DFT results

## orthorhombic CdCuSSe in Pmm2, orthorhombic
r²SCAN results
remark: doubtful: it includes the strain energy of another functional's geometry
formation energy: -0.4 eV per atom

## trigonal Sc2BN3 in P-3m1, trigonal
GGA-PBE results
remark: doubtful: it includes the strain energy of another functional's geometry
formation energy: -0.7 eV per atom

## trigonal ordered SnS1.5Se0.5 in P3m1, trigonal
r2SCAN+rVV10 results
remark: doubtful: it includes the strain energy of another functional's geometry
formation energy: -0.5 eV per atom

## tetragonal Ag2In2SnSb (silver indium tin antimonide) in P-4m2, tetragonal
RPBE results
formation energy: 0.1 eV per atom

## cubic Cr3GaP (chromium gallium phosphide) in Pm-3m, cubic
GGA-PBE results
remark: doubtful
formation energy: 0.4 eV per atom

## trigonal GaAl5P6 (gallium aluminum phosphide) in P3m1, trigonal
GGA-PBEsol results
formation energy: -0.5 eV per atom

## orthorhombic BiTaSe4 (bismuth tantalum selenide) in Cmmm, orthorhombic
LDA results
remark: doubtful: it includes the strain energy of another functional's geometry
formation energy: -0.3 eV per atom

## tetragonal EuLu2ZnO5 (europium lutetium zinc oxide) in I4/mcm, tetragonal
PBE+U results
formation energy: -3.3 eV per atom

## D022 titanium trialuminide
GGA-PBE results
remark: doubtful: it includes the strain energy of another functional's geometry
formation energy: -0.4 eV per atom
experiment: formation enthalpy = -147.7 kJ/mol (298 K, direct reaction calorimetry)

## Hf3GeO8 in P-4m2
r²SCAN results
remark: doubtful: it includes the strain energy of another functional's geometry
formation energy: -3.2 eV per atom

## monoclinic ordered Sc0.25In0.25Al0.5N in Pm, monoclinic
GGA-PBE results
formation energy: -1.0 eV per atom

## orthorhombic In2GaSb2As in Imm2, orthorhombic
GGA-PBEsol results
formation energy: -0.1 eV per atom

## rhombohedral ordered Ta0.5Nb1.5CN in R-3m, rhombohedral
GGA-PBE results
formation energy: -0.8 eV per atom

## tetragonal YAu2Si2 (yttrium gold silicide) in I4/mmm, tetragonal
RPBE results
remark: doubtful: it includes the strain energy of another functional's geometry
formation energy: -0.5 eV per atom

## orthorhombic BaSb2 (barium antimonide) in Cmmm, orthorhombic
GGA-PBE results
formation energy: -0.6 eV per atom

## trigonal ordered Sn0.5Ge0.25Si0.25 in P3m1, trigonal
GGA-PBE results
formation energy: 0.1 eV per atom